DFT results

At the MACE-MPA-0+D3(BJ) (machine-learned potential) level, rhombohedral ordered Mg0.2Zn0.8O (space group R3m, No. 160) shows a shear modulus (VRH average) of 41.49 GPa, a VRH-averaged elastic modulus E of 113.0 GPa, an elastic constant C11 of 211.5 GPa, an elastic constant C12 of 107.1 GPa, an elastic constant C13 of 90.15 GPa and an elastic constant C33 of 222.7 GPa.

According to optB88-vdW, Sr2HfSnO6 (space group I4/m) (remark: doubtful) has a CBM effective mass of 0.48 m_0.

According to hybrid DFT (HSE06), monoclinic CuMg3O4 (space group P2/m, No. 10) has a maximum atom-resolved spin moment of 0.785 μ_B.

When TmN (Fm-3m) is measured, a = 4.8 Å (powder) and the density is 10.84 g/cm³ (cubic, theoretical (fully dense) density). According to DFT (PBEsol), TmN (space group Fm-3m) (remark: not the ground state) has a lattice parameter a of 4.753 Å, a theoretical density of 11.32 g/cc and an average nearest-neighbor distance of 2.376 Å.